Computed values

C2 La1 N1 Y2 (space group P-3m1), (0001)-plane biaxial strain: +2% by r²SCAN (remark: without LO-TO splitting) => maximum zone-center phonon frequency (no LO-TO splitting) 456 1/cm
Al2 Se5 Zn2 (space group P-3m1) by rVV10 => CBM effective mass 0.28 m_0
Mg1 Zr2 (space group I4/mmm) by r²SCAN => product of resistivity and electron mean free path in the ab plane 14.49 10⁻¹⁶ Ω m², ρ0 × λ (∥ c) 28.85 10⁻¹⁶ Ω m²
Al3 Ga2 N5 (space group R3m), (0001)-plane biaxial strain: -3.6% by r²SCAN => strain perpendicular to the (0001) plane 1.419 %
KSePS (space group Cc) by PBEsol => a 12.53 Å, cell parameter along the b axis 6.209 Å, c-axis lattice parameter 5.935 Å, mass per unit volume 2.673 g/cm^3, average nearest-neighbor distance ⟨dNN⟩ 2.374 Å, β angle of the conventional unit cell 103.0 °
Cu8 Ni1 Pt3 (space group P-3m1) by LDA => DOS near EF (about ±0.4 eV) 0.447 states/eV per atom
Mg3Hg3S4Se2 (space group P3m1) by PET-OMAD-S+D3(BJ) (machine-learned potential) => formation energy -0.81 eV per atom
C1 Si1 (space group Imm2), under 2 GPa pressure by GFN1-xTB (tight binding) => V/N 12.0 Å³ per atom [measured: C1 Si1 (R3m) at ambient pressure: volume 10.36 Å³/atom (diffraction)]